Simulation summary

Au2O3 [Fdd2] by DFT (PBEsol) → cell volume per atom 13.1 Å3/atom [measured: volume 12.95 Å³/atom (diffraction)]
Rb2KTeH [P4/mmm] by SG4 → cell volume per atom 33.0 Å3/atom
chalcopyrite CdGeAs2 [I-42d], -1.5% strain applied along the [110] axis by SCAN → cell volume per atom 25.1 Å3/atom
ScPt8 [I4/mmm] by DFT (PBEsol) → cell volume per atom 15.2 Å3/atom